Calculations on VTiW2O8 (Pmmm) (+3% biaxial strain in the (001) plane) with PBE (remark: doubtful) yield a first-shell Ti bond distance (max.) of 2.037 Å and a strain along the (001) plane normal of -1.248 %.
With rigid-ion Morse (force field), we obtain for scandium aluminate (R3c) (+3% biaxial strain in the (0001) plane, other dimensions held) (remark: without LO-TO splitting) a highest optical phonon frequency at Γ of 772 cm^-1.
Calculations on Fe3Co2Pt7 (P-4m2) with PBEsol yield a density ρ of 16.84 g/cm3, an average nearest-neighbor distance of 2.645 Å, a unit-cell parameter a of 3.787 Å, a c lattice constant of 11.36 Å and a mean Pt-site bond distance (CN = 12) of 2.683 Å.
With PBEsol, we obtain for Cr6CdGe (Pm-3) a Poisson's ratio (Voigt–Reuss–Hill average) of 0.288, an aggregate compressional wave velocity V_P of 6.477 km s⁻¹, a S-wave velocity of the polycrystalline material of 3.534 km s⁻¹ and a θ_D^el of 506.9 K.
Calculations on NiCu3 (R-3m) with PBE (remark: doubtful) yield a Fermi-surface average of v_F of 5.497 10⁵ m/s.
With PET-OMat-S (machine-learned potential), we obtain for LaYO3 (P3m1) (-2.4% biaxial strain in the (0001) plane) a V/N of 14.9 Å³ per atom.
Calculations on Zr2GeO6 (I4/mmm) with LDA (remark: doubtful: it includes the strain energy of another functional's geometry) yield a ΔE_f of -2.94 eV atom⁻¹.
With r2SCAN, we obtain for B33 ZrNi (Cmcm) (-2.4% biaxial strain in the (001) plane) a unit-cell parameter a of 3.191 Å, a lattice constant b of 9.763 Å, a c lattice constant of 4.160 Å, a density ρ of 7.683 g/cm3, an average nearest-neighbor distance of 2.658 Å and a shortest Ni nearest-neighbour distance of 2.638 Å. Experimentally, ZrNi (Cmcm) has a = 3.268, b = 9.937, c = 4.101 Å (diffraction, on the paper's own axes).
Calculations on Al3Ni2Co (P4/mmm) (+6.75% shear strain between [100] and [001]) with PBEsol yield a density of states N(E) averaged over approximately E_F ± 0.2 eV of 0.486 states/eV per atom, an E_strain of 22.68 meV/atom and a shear component of the stress tensor of 9.203 GPa.
Calculations on Al3Ga5As2Sb6 (Pm) (+2.4% uniaxial strain along [010]) with PBEsol yield an E_strain of 3.449 meV/atom and a stress along the uniaxial loading direction (positive for tension) of 1.752 GPa.
Calculations on tetragonal perovskite BTO (+1.6% uniaxial strain along [001], other dimensions held) with PBE yield an average nearest-neighbor distance of 2.092 Å, a shortest Ba nearest-neighbour distance of 2.825 Å and a first-shell Ba bond distance (max.) of 3.046 Å.
With rigid-ion Morse (force field), we obtain for SnGe2SiO8 (C2/m) a polycrystalline shear modulus in the Voigt-Reuss-Hill approximation of 143.3 GPa and an E_Hill of 364.7 GPa.
With HSE06, we obtain for RbLuSe2 (R-3m) a calculated minimum direct band gap of 3.543 eV.
Calculations on Zn5S2Se2Te (I-4m2) with LDA (remark: doubtful) yield a hole effective mass m_h* harmonically averaged over directions of 0.264 m₀.
Calculations on CeLaH6 (R-3m) (-3.6% biaxial strain in the (11-20) plane) with PBEsol yield a spin polarisation in the vicinity of the Fermi level of 94.57 %, a maximum spin magnetic moment on a single atom of 0.858 Bohr magnetons, an E_strain of 14.89 meV/atom and a direction-averaged in-plane stress σ_ip (positive for tension) of -6.435 GPa.
Calculations on TaWSe4 (P-3m1) with r²SCAN+rVV10 yield a calculated E_g of 0.00 eV.